Band gap: theory against experiment

CsCuZrS3 (Cmcm): calculated: HSE06, on the r2SCAN structure 1.52 eV; RPBE 0.73 eV; DD-RSH-CAM with spin-orbit coupling 1.94 eV; PBEsol 0.56 eV; r2SCAN 0.87 eV; PBEsol with its own U and V, on the r2SCAN structure 1.14 eV; HSE06 1.52 eV; revPBE+D3 0.61 eV | lab: 1.42 eV (diffuse reflectance)
alpha-Cu3V2O8 (P-1): calculated: r2SCAN+rVV10 1.08 eV; HSE06 3.27 eV; r2SCAN+U+rVV10 1.82 eV; PBEsol 0.00 eV; r2SCAN 1.13 eV; r2SCAN+U 1.83 eV; r2SCANh 2.51 eV; PBEsol+DMFT 1.95 eV | lab: 2.18 eV (powder, diffuse reflectance)
YV2Al20 (Fd-3m): calculated: r2SCAN 0.00 eV | lab: 0 eV (a metal, no gap)
Pb3P2S8 (P213): calculated: HSE06 3.00 eV; r2SCAN+rVV10 2.47 eV | lab: 2.4 eV (cubic, indirect)